crystal & space group & case & functional & remark & volume [Å³ per atom] & expt. \\
\hline
La$_3$ScGe$_3$ & P$\bar{6}$m2 & at 3 GPa & LDA & - & 25.7 & - \\
Hg$_2$BiCl & R3m & - & PBE & - & 38.3 & - \\
AlTaO$_4$ & Cmc2$_1$ & - & PET-MAD-S 1.6 (machine-learned potential) & doubtful: it relaxed to a cell whose proportions differ from the given one's by over 8% & 11.2 & AlTaO4 (C2/m): volume 11.73 Å³/atom (diffraction) \\
RePtS$_2$Te$_2$ & Imm2 & biaxial ε$_∥$ = +1%, (100) plane & PBEsol & - & 23.5 & - \\
PdPtNi$_2$ & P2/m & - & PBE & - & 13.5 & - \\
Mn3NiN & P4/mmm & -0.5% uniaxial strain along [110] & PBEsol & - & 10.1 & unstrained Mn3NiN (Pm-3m): volume 11.74 Å³/atom (diffraction) \\
WMo$_6$C$_7$ & Cm & biaxial ε$_∥$ = +1%, (100) plane & PET-OMat-S (machine-learned potential) & - & 10.6 & - \\
B1 HgTe & - & - & PBEsol & - & 27.0 & HgTe (F-43m): volume 34.01 Å³/atom (diffraction) \\
LiCuO & I4/mmm & - & PBE & - & 11.7 & volume 11.50 Å³/atom (diffraction) \\
ordered Hf$_{0.25}$Zr$_{0.75}$C & C2/m & biaxial ε$_∥$ = +3%, (010) plane & PBE & - & 13.5 & - \\
Ti$_3$C$_2$Si & P6$_3$/mmc & - & PBEsol & - & 11.7 & volume 11.89 Å³/atom (diffraction) \\
CdZnSe2 & P3m1 & - & PBEsol & - & 25.2 & - \\
ZrSiO4 & F-43m & - & MACE-MPA-0 (machine-learned potential) & - & 24.1 & ZrSiO4 (I41/amd): volume 10.94 Å³/atom (diffraction) \\
Pt$_3$PdGeSi$_3$ & Pm & biaxial ε$_∥$ = -0.5%, (100) plane & PBE & - & 15.6 & - \\
Ta2WMo2 & C2/m & - & PET-MAD-S 1.6 (machine-learned potential) & - & 16.6 & - \\
Ti2NbN3 & I4/mmm & -1.2% biaxial strain in the (001) plane & PBEsol & - & 9.6 & - \\